Compound; Symmetry; Method; Cell volume per atom [Å³/atom]; observed
K2NaBP2; C2/m, No. 12; hybrid DFT (HSE06); 27.3; volume 27.16 Å³/atom (diffraction)
BaSr2(PO4)2; R3m; DFT (r2SCAN); 13.6; -